First-principles data

When U2RhC2 [I4/mmm] is calculated with MACE-MPA-0 (machine-learned potential) (remark: without LO-TO splitting), the top zone-centre optical mode is 486 cm-1. When Ac2CrAlO6 [P4/mmm] is calculated with r2SCAN+rVV10 (remark: not the ground state), the hole effective mass (harmonic mean over directions) is 1.683 m₀ and the maximum local spin moment is 2.477 μ_B. When CH4P2O [P-421m] (at 3 GPa) is calculated with rVV10, the hole effective mass (harmonic mean over directions) is 1.026 m₀. We ran GGA-PBEsol on FeRuPd2 [P3m1] and found that its magnetization M is 0.5 μB/atom. When Cu4InSn2Sb [Pmm2] is calculated with HSE06, the electronic density of states near the Fermi level (within about 0.2 eV) is 0.256 states/eV per atom. We ran LAK on Au6BBi2 [Fm-3m] (remark: doubtful) and found that its electronic density of states near the Fermi level (within about 0.2 eV) is 0.399 states/eV per atom. When InMnVF6 [P312] (-3.6% uniaxial strain along [11-20]) is calculated with r²SCAN, the average transverse strain is 2.203 %. We ran HSE06 on VRe [Pm-3m] and found that its theoretical E_gap is 0.0 eV. When NbSnAs [P4/nmm] is calculated with vdW-DF3-opt1, the electronic density of states near the Fermi level (within about 0.2 eV) is 0.378 states/eV per atom. When Mg4In3Sn [P4/mmm] is calculated with PET-OMat-S (machine-learned potential), the Voigt–Reuss–Hill shear modulus is 9.97 GPa, the VRH-averaged elastic modulus E is 27.71 GPa, the elastic stiffness constant C11 is 60.12 GPa, the elastic stiffness constant C12 is 31.19 GPa, the elastic stiffness constant C13 is 32.73 GPa and the elastic stiffness constant C33 is 66.06 GPa. When Mo3VS2Se6 [Pm] (+2.4% biaxial strain in the (001) plane, other dimensions held) is calculated with vdW-DF-C09, the electronic density of states near the Fermi level (within about 0.4 eV) is 0.334 states/eV per atom. When ordered Hf0.75Ti0.25SSe [P-3m1] is calculated with PBEsol+SOC, the electronic density of states near the Fermi level (within about 0.4 eV) is 0.202 states/eV per atom. When WNi4 [I4/m] is calculated with MACE-MPA-0 (machine-learned potential), the enthalpy of formation is -0.1 eV per atom. We ran LDA on C4H12Br4FeAs [F-43m] and found that its maximum local spin moment is 3.548 μ_B and its hole effective mass (harmonic mean over directions) is 1.356 m₀. When BaMn2Ge2 [I4/mmm] (spins ferromagnetic) is calculated with GGA-PBEsol, the electronic density of states near the Fermi level (within about 0.4 eV) is 0.645 states/eV per atom, the spin polarization around the Fermi energy is -39.59 % and the maximum local spin moment is 2.214 μ_B. Experimentally, BaMn2Ge2 (I4/mmm) has an ordered moment of 3.6 μB (for Mn, 2 K, neutron diffraction). When MgAu2Ga [Fm-3m] is calculated with r²SCAN, the mean atomic volume is 17 Å3/atom. Measurements on MgAu2Ga (P63/mmc) find a volume of 17.91 Å³/atom (297 K, diffraction). When BaPbScTiO6 [F-43m] is calculated with r²SCAN (remark: doubtful), the magnetization M is 0.1 μB/atom. We ran GGA-PBEsol on CoAl6 [R-3m] (spins ferromagnetic) and found that its magnetization M is 0.1 μB/atom. When TlLiHgTe2 [I-4m2] is calculated with PET-MAD-S 1.6 (machine-learned potential), the lowest q = 0 optical phonon frequency ν_opt (minus sign if imaginary) is 10.49 cm-1. We ran M08-SO on KAlTe2 [P42/m] (+1.5% biaxial strain in the (001) plane) and found that its theoretical E_gap is 4.3 eV. When SrY2F8 [P4/mmm] is calculated with r²SCAN, the enthalpy of formation is -4.4 eV per atom. We ran MACE-MPA-0 (machine-learned potential) on RuCuAl4 [P4/mmm] and found that its mean atomic volume is 17 Å3/atom. When CrSeS [P3m1] is calculated with HSE06, the theoretical E_gap is 0.0 eV. When ordered Sn0.75Ge0.25Te [P2/c] (+3% uniaxial strain along [001]) is calculated with r²SCAN, the mean atomic volume is 32 Å3/atom.